[PBEsol] (10-11)-oriented WN2 surface in P6_422, 7.9-Å-thick slab: electron affinity = 5.07 eV
[r²SCAN+rVV10] (001)-oriented ReTl2Cl2Br4 surface in C2/m, 11.8-Å-thick slab (remark: not the ground state): electron affinity = 4.69 eV
[CHGNet 0.3.0 (machine-learned potential)] RuWO5 in Pmma: volume per atom = 13.6 Å³/atom
[r²SCAN+SOC] BaMgAu2Al2 in P-3m1, La substituting for Ba, 1 in 9 (remark: doubtful): substitutional energy = -0.15 eV
[WC] V3Zr3C in Fd-3m, tin-for-vanadium substitution (site 2 of 2), substitution level 1/12: average DOS within approximately ±0.4 eV of the Fermi level = 1.217 states/eV per atom
[PBEsol] (10-10)-oriented UK2F6 surface in P-62m, 11.3-Å-thick slab: average nearest-neighbour interatomic distance = 2.354 Å, film thickness measured between the outermost atomic centers = 9.242 Å, minimum interatomic distance = 2.218 Å
[r²SCAN50] ordered Cs1.5Li1.5As in R-3m, tin-for-arsenic substitution, substitution level 1/8 (remark: doubtful): calculated largest energy gap near the Fermi level = 2.904 eV, calculated highest occupied to lowest unoccupied eigenvalue gap = 2.904 eV
[rev-vdW-DF2] Ga4In2Te5Se in Cm: reciprocal of the direction-averaged inverse hole effective mass = 0.215 m₀
[r2SCAN] BeCdZn2S2Te2 in Pm: mixing enthalpy with respect to Pm Cd3BeS2Te2 and Pm Zn3BeS2Te2 = -2.750 meV atom⁻¹
[r2SCAN] In3PAs2 in P21, neutral As vacancy (site 1 of 2), 24-atom cell, from the pure elements: energy of formation = 2.81 eV
[r²SCAN+D3(BJ)] NbSc2LiN4 in Fmm2, zirconium-for-scandium substitution, substitution level 1/8: calculated largest energy gap near the Fermi level = 0.783 eV, calculated highest occupied to lowest unoccupied eigenvalue gap = 0.000 eV
[PBEsol] MnPd2Sn in Fm-3m, (110) surface, 8.9 Å film: average DOS within approximately ±0.2 eV of the Fermi level = 0.521 states/eV per atom, largest local magnetic moment (spin contribution) = 4.182 Bohr magnetons
[r2SCAN] ScFe12 in Immm, neutral Fe vacancy (site 2 of 3), 26-atom cell, Fe-rich: energy of formation = 2.05 eV
[HSEsol] ordered TaW0.5Mo0.5 in F-43m, neutral tungsten-site vacancy, 32-site supercell: average DOS within approximately ±0.4 eV of the Fermi level = 0.683 states/eV per atom
[rev-vdW-DF2] Pb3O4 in Pbam, arsenic-for-lead substitution (site 1 of 2), substitution level 1/12 (remark: doubtful: it includes the strain energy of another functional's geometry): substitutional energy = -0.33 eV
[HISS] Zr2TiNbN4 in P-6m2, neutral N vacancy (7-fold site), 72-atom cell: average DOS within approximately ±0.4 eV of the Fermi level = 0.268 states/eV per atom
[r²SCAN+rVV10] CuPdV2 in P4/mmm, neutral copper-site vacancy, 32-site supercell: average DOS within approximately ±0.4 eV of the Fermi level = 0.965 states/eV per atom
[GLLB-SC] Si2CN4 in Aea2, germanium-for-carbon substitution, substitution level 1/4: calculated largest energy gap near the Fermi level = 5.130 eV, calculated highest occupied to lowest unoccupied eigenvalue gap = 5.130 eV
[PBEsol] (010)-oriented YAsSe surface in Pnma, 3.9-Å-thick slab: γ_surf = 0.70 J/m2
[PBEsol] SnPt2Y2 in P4/mbm, nickel-for-platinum substitution, substitution level 1/12: lattice constant a = 7.597 Å, cell length c = 3.677 Å, mean distance between the dopant and its 9 nearest neighbours = 2.860 Å, per-atom volume change ΔV/V_0 = -0.764 %
[r2SCAN] ordered Si0.5Ge0.125Sn0.375 in Pmm2: lattice constant a = 4.170 Å, cell parameter along the b axis = 8.248 Å, cell length c = 5.931 Å
[r2SCAN] MgSc3Ir2, (110) film, about 9 Å thick (on the ordered crystal's own axes), with Pt for the outermost Ir: electron work function = 3.69 eV
[PBEsol] MgZrPtPd in F-43m, (110) surface, 13.7 Å film: γ_surf = 1.49 J/m2
[B3PW91] fergusonite NbLaO4, ruthenium-for-niobium substitution, 12.5% Ru-doped (remark: doubtful): calculated largest energy gap near the Fermi level = 2.333 eV [measured: undoped NbLaO4 (monoclinic fergusonite, C2/c): band gap = 4.35 eV (powder, UV-vis diffuse reflectance)]